With PBEsol, we obtain for Cu (Fm$\bar{3}$m) a compression modulus of 165 GPa. As measured, it has a bulk modulus of 140 GPa (cold-drawn).

With r²SCAN, we obtain for Al (Fm$\bar{3}$m) a compression modulus of 93 GPa. As measured, Al (Fm-3m) has a bulk modulus of 76.9 GPa (face-centred cubic, literature experiment).

Calculations on HfTa2CN2 (P3m1) with PET-MAD-S 1.6 (machine-learned potential) yield a compression modulus of 236 GPa.

With PBEsol, we obtain for rock-salt SrSe (Fm$\bar{3}$m) (at 4 GPa) a compression modulus of 62 GPa. Measurements on SrSe (Fm-3m) find a bulk modulus of 45 GPa (powder, high-pressure X-ray diffraction).

Calculations on B3 BeS with PET-OMAD-S (machine-learned potential) yield a compression modulus of 93 GPa. When it is measured, the bulk modulus is 105 GPa.

Calculations on Ga$_2$AlP$_2$N (I$\bar{4}$m2) with LDA yield a compression modulus of 115 GPa.

Calculations on MgTiS$_3$ (R$\bar{3}$) with PBEsol yield a compression modulus of 79 GPa.

With PET-OMAD-S (machine-learned potential), we obtain for rock-salt LiH a compression modulus of 37 GPa. Measurements on LiH (Fm-3m) find a bulk modulus of 33.8 GPa (polycrystal, 298 K, isothermal, 6Li isotope, Murnaghan fit, static compression).

Calculations on zinc-blende ZnS (F$\bar{4}$3m) (at 9 GPa) with PBEsol yield a compression modulus of 118 GPa. When ZnS (zincblende, F-43m) at ambient pressure is measured, the bulk modulus is 77 GPa (low-temperature limit).

With PBEsol, we obtain for zinc-blende ZnSe (F-43m) a compression modulus of 66 GPa. Experimentally, it has a bulk modulus of 62.5 GPa.

Calculations on 2H-SnS$_2$ (P$\bar{3}$m1) (-0.5% biaxial strain in the (0001) plane) with PBE+D3(BJ) yield a compression modulus of 37 GPa. Measurements on SnS2 (berndtite, P-3m1) find a bulk modulus of 29 GPa (single crystal, linear P-V fit to 5 GPa, static compression).

Calculations on ordered LaAs$_{0.25}$P$_{0.75}$ (Pm$\bar{3}$m) with PBEsol yield a compression modulus of 76 GPa.

Calculations on HgZn$_2$S$_3$ (P3m1) with PET-OMAD-S (machine-learned potential) yield a compression modulus of 68 GPa.

With PBEsol, we obtain for ordered K$_{0.25}$Na$_{0.75}$H (Pm$\bar{3}$m) a compression modulus of 21 GPa.

With PET-OMAD-S (machine-learned potential), we obtain for RuRh$_2$Al$_3$ (P$\bar{3}$m1) a compression modulus of 195 GPa.

Calculations on ordered Rb$_{0.75}$K$_{0.25}$F (Pm$\bar{3}$m) with PBEsol yield a compression modulus of 30 GPa.

With LDA, we obtain for Na4IBr3 (Pm-3m) a compression modulus of 25 GPa.

With PET-OMAD-S (machine-learned potential), we obtain for zinc-blende GaAs (F$\bar{4}$3m) (at 6 GPa) a compression modulus of 92 GPa. As measured, GaAs (zincblende, F-43m) at ambient pressure has a bulk modulus of 78.4 GPa.

With PBEsol, we obtain for chalcopyrite CuAlTe$_2$ a compression modulus of 58 GPa.

With PET-OMAD-S (machine-learned potential), we obtain for rock-salt CsF (Fm-3m) a compression modulus of 26 GPa. In the lab, it shows a bulk modulus of 23.5 GPa (NaCl structure, 298 K, adiabatic).

Calculations on HfTa$_2$C$_3$ (P$\bar{3}$m1) with PBEsol yield a compression modulus of 312 GPa.

Calculations on CuRu$_3$ (P$\bar{6}$m2) with MACE-MPA-0 (machine-learned potential) yield a compression modulus of 255 GPa.

Calculations on ordered Mg$_{0.5}$Zn$_{0.5}$S (P$\bar{4}$m2) with PBEsol yield a compression modulus of 68 GPa.

Calculations on LiAgGe (P63/mmc) with r²SCAN yield a compression modulus of 65 GPa.

With PET-MAD-S 1.6 (machine-learned potential), we obtain for Ag$_2$CuAl (I$\bar{4}$m2) a compression modulus of 104 GPa.

With PBEsol, we obtain for wurtzite ZnO (P63mc) a compression modulus of 147 GPa. When it is measured, the bulk modulus is 139.4 GPa (adiabatic).

Calculations on Nowotny–Juza LiZnP with PBEsol yield a compression modulus of 70 GPa.

With PBEsol, we obtain for Na$_2$AuSn (F$\bar{4}$3m) a compression modulus of 43 GPa.

Calculations on antifluorite Li$_2$Se with vdW-DF-C09 yield a compression modulus of 30 GPa.

Calculations on beta-Y2Si2O7 (C2/m) with PBEsol yield a compression modulus of 145 GPa. In the lab, Y2Si2O7 (γ, P21/c) shows a bulk modulus of 112 GPa (ceramic).

With PBEsol, we obtain for Ag$_3$OI (Pm$\bar{3}$m) a compression modulus of 79 GPa.

Calculations on ScCu$_2$Al (Fm$\bar{3}$m) (on the lattice of ScCu2Ga) with PBEsol yield a compression modulus of 126 GPa.